First-principles data

In2Al2AsBi3 (P-4m2)
functional: PET-OMAD-S (machine-learned potential)
volume: 32.2 Å³/atom

Mg2Cd5Te7 (R3m)
functional: GGA-PBEsol
mean electron effective mass: 0.08 m_e

Pd2Cl3F5 (Cm)
functional: HSE
calculated band gap: 1.31 eV

ordered Hg0.125Zn0.875S0.75Se0.25 (P3m1)
functional: DD-RSH-CAM
calculated smallest direct gap: 2.577 eV

Cu3Sc3SiSe8 (P-4), under biaxial strain of -1.2% in the (001) plane
functional: HSE
volume: 24.9 Å³/atom

La4Se3SCl4 (Pm)
functional: r²SCAN
lowest optical phonon at the zone centre (negative if imaginary): 55.35 cm⁻¹
mean electronic relative permittivity: 6.146
long-wavelength refractive index (mean over directions): 2.479

ordered ZnHf0.5Ti0.5O3 (R3)
functional: PBE0+SOC
remark: without LO-TO splitting
highest zone-center phonon frequency: 779 cm-1

ordered Hf0.75Zr0.25C (Pm-3m)
functional: GGA-PBEsol
formation energy: -0.99 eV/atom

ordered KLiS0.5Se0.5 (P4mm)
functional: HSE
calculated smallest direct gap: 3.965 eV

Mg3BN3 (P4/mmm), +2.4% uniaxial strain along [001], other dimensions held
functional: DFT-LDA
energy relative to the unstrained cell: 4.965 meV/atom
uniaxial stress, positive in tension: 6.407 GPa

VGaF6 (R-3)
functional: MS2
net magnetic moment: 0.25 μB/atom

AuRhO2 (P6_3/mmc)
functional: SevenNet-l3i5 (machine-learned potential)
remark: without LO-TO splitting
highest zone-center phonon frequency: 680 cm-1

HfTiZnIn (P4mm)
functional: HSE03
volume: 18.6 Å³/atom

Mo2W5 (R-3m), on the lattice of Ti2W5
functional: r²SCAN
phonon-limited resistivity at 300 K: 5.8 μΩ cm

NaLiHgSiSe4 (I-4)
functional: GGA-PBEsol
remark: doubtful
static dielectric constant: 11.6

NiAlSb (F-43m)
functional: HSE
remark: without LO-TO splitting
highest zone-center phonon frequency: 242 cm-1

ScHf2Cu3 (P4/mmm)
functional: HISS
calculated band gap: 0.00 eV

LaRu2Ga3 (P6/mmm)
functional: r²SCAN
Drude plasma energy (mean over directions): 3.799 eV
Drude plasma energy (in the basal plane): 2.975 eV
Drude plasma energy (along c): 5.058 eV
resistivity times mean free path, ρλ (mean over directions): 13.99 10⁻¹⁶ Ω m²
resistivity times mean free path, ρλ (in the basal plane): 20.35 10⁻¹⁶ Ω m²
resistivity times mean free path, ρλ (along c): 8.611 10⁻¹⁶ Ω m²

ZrS2 (P6_3mc), +2.4% axial strain in the [0001] direction
functional: rev-vdW-DF2
volume: 23.3 Å³/atom

ordered In0.25Ga0.75P0.75As0.25 (R3m), under biaxial strain of -1.5% in the (0001) plane, other dimensions fixed
functional: r²SCAN
lowest optical phonon at the zone centre (negative if imaginary): 44.30 cm⁻¹

stannite Cu2CdGeSe4, +0.8% axial strain in the [100] direction
functional: r²SCAN
remark: without LO-TO splitting
highest zone-center phonon frequency: 263 cm-1
expt.: unstrained Cu2CdGeSe4 (Pmn21): highest zone-centre phonon 277 cm⁻¹ (powder, 295 K, micro-Raman)

Be2Hg2ZnS5 (I-4m2)
functional: r²SCAN
remark: without LO-TO splitting
highest zone-center phonon frequency: 569 cm-1

MgNiAgIn (F-43m)
functional: r²SCAN
density of states within about 0.2 eV of the Fermi level: 0.374 states/eV per atom
mean Fermi velocity: 9.058 10⁵ m/s
Drude plasma energy (mean over directions): 7.106 eV
resistivity times mean free path, ρλ (mean over directions): 9.100 10⁻¹⁶ Ω m²

Cd4SnSSe4 (R3m)
functional: GGA-PBEsol
formation energy: -0.49 eV/atom

Zr2Co (I4/mmm)
functional: DFT-LDA
net magnetic moment: 0.00 μB/atom

ZnGeN2 (R3m)
functional: GGA-PBEsol
bulk modulus: 163 GPa

L10 FePt (P4/mmm), +1% uniaxial strain along [100]
functional: MEAM (force field)
volume: 13.4 Å³/atom
expt.: unstrained FePt (P4/mmm): volume 13.80 Å³/atom (diffraction)

Sc3SeP2 (Immm)
functional: mBEEF
volume: 19.4 Å³/atom

Cs2AcLaSe2S2 (P2/m)
functional: HSE
mean distance from S to its 3 nearest neighbours: 2.980 Å
mean distance from Se to its 3 nearest neighbours: 3.080 Å

Sc2Zr2Cd (I4/mmm)
functional: MACE-MPA-0 (machine-learned potential)
bulk modulus: 67 GPa

HfZr2Ag (Cmmm)
functional: GGA-PBEsol
density of states within about 0.4 eV of the Fermi level: 0.829 states/eV per atom

Au
functional: MS0
volume: 16.8 Å³/atom
expt.: volume 16.96 Å³/atom (diffraction)